First-principles data

PET-OMAD-S (machine-learned potential) run on In3AlN4 (Pm, no. 6), Ge-for-Al substitution, 1-in-4 replacement finished: substitution energy E_sub = 2.16 eV
revPBE run on SnGe2Bi3Sb3Se12, atomically thin sheet finished: mean density of states in a window of roughly ±0.4 eV centred on EF = 0.140 states/eV per atom
DFT-PBE run on CdZnO2 (Cm, no. 8), neutral Zn vacancy (site 3 of 3), 36 atoms/cell finished: average outward displacement of the defect's nearest neighbors = 0.457 Å, maximum change in position of a host atom = 0.979 Å
DFT (LDA) run on rock-salt scandium mononitride finished: mean density of states in a window of roughly ±0.2 eV centred on EF = 0.029 states/eV per atom
DFT-PBEsol run on InGa3AlPAs4 (Cm, no. 8) finished: formation energy from the elements = -0.32 eV atom⁻¹
DFT-PBEsol run on hcp cobalt (P6_3/mmc, no. 194), (0001) surface plane, 9.9 Å slab finished: mean density of states in a window of roughly ±0.2 eV centred on EF = 0.945 states/eV per atom, spin polarisation in the vicinity of the Fermi level = -66.82 %, maximum atom-resolved spin moment = 1.663 Bohr magnetons
DFT (r2SCAN) run on Ta2Mo2Se5S3, atomically thin sheet finished: mean density of states in a window of roughly ±0.4 eV centred on EF = 0.431 states/eV per atom
DFT-PBE run on PtF4 (Fdd2), (110) surface, 10.1 Å film finished: surface formation energy = 0.62 J/m2
PBE+D3(BJ) run on In3GaTe2Se2 (Cm, no. 8), atomically thin sheet, 2-layer stack finished: cleavage energy Ecl = 0.30 J/m2
DFT-PBE run on Nb2CN (C2/m, no. 12), (010) surface plane, 4.7 Å slab finished: vacuum work function = 3.96 eV
SevenNet-l3i5 (machine-learned potential) run on SrCu2O3 (Pmmn) finished: formation energy from the elements = -1.33 eV atom⁻¹
DFT-PBEsol run on Ti2NCl (P-3m1) finished: incompressibility = 138 GPa
rigid-ion Morse (force field) run on alpha-quartz germania finished: atomic volume = 16.6 Å³ per atom; vs lab value: volume = 13.54 Å³/atom (298 K, diffraction)
MACE-MPA-0 (machine-learned potential) run on zinc(II) selenide (I-4m2, no. 119), neutral Zn self-interstitial, in-plane strain: +1.2% biaxial, plane: (001), cell size: 32 atoms, μ_Se at the Se-rich limit finished: formation energy = 3.76 eV
LDA (VWN) run on Ti2Te2P (R-3m), sheet, 3 layers finished: mean density of states in a window of roughly ±0.2 eV centred on EF = 0.473 states/eV per atom
DFT (LDA) run on Co4Pd3, (100)-oriented film, approx. thickness: 10 Å, orientation: {211} (parent cubic basis), substitution: Pt for outermost Pd finished: mean density of states in a window of roughly ±0.2 eV centred on EF = 1.129 states/eV per atom, spin polarisation in the vicinity of the Fermi level = -65.92 %, maximum atom-resolved spin moment = 1.864 Bohr magnetons
DFT (LDA) run on YMnAl (P4/nmm, no. 129), (100) surface plane, 10.5 Å slab finished: mean density of states in a window of roughly ±0.2 eV centred on EF = 1.052 states/eV per atom, spin polarisation in the vicinity of the Fermi level = -21.95 %, maximum atom-resolved spin moment = 2.490 Bohr magnetons
DFT (r2SCAN) run on NbSiAs (P4/nmm) finished: mean density of states in a window of roughly ±0.2 eV centred on EF = 0.177 states/eV per atom
DFT (r2SCAN) run on Hf3ZrCN (Amm2), (010) surface, 3.8 Å film finished: mean density of states in a window of roughly ±0.2 eV centred on EF = 0.903 states/eV per atom
SCAN run on Cs2Ag2TiTe4 (P42/mcm) (remark: doubtful: it includes the strain energy of another functional's geometry) finished: formation energy from the elements = -0.84 eV atom⁻¹
optB86b-vdW run on LaLuB12 (Fm-3m, no. 225) (remark: doubtful: it includes the strain energy of another functional's geometry) finished: mixing enthalpy with respect to Pm-3m LuB6 and Pm-3m LaB6 = 3.363 meV/atom
DFT (r2SCAN) run on Al2CO (P-6m2), P substituting for C, 1 in 8 finished: unit-cell edge length a = 3.566 Å, c-axis length = 4.120 Å, average distance from the dopant site to its 5 nearest neighbors = 2.325 Å, relative variation of the volume per atom = 9.733 %
WC run on Zn2AsBr (R3m, no. 160), (11-20) surface plane, 4.0 Å slab finished: electron affinity χ = 3.15 eV
DFT (LDA) run on In3Al3SbP5 (Cm, no. 8) finished: atomic volume = 23.7 Å³ per atom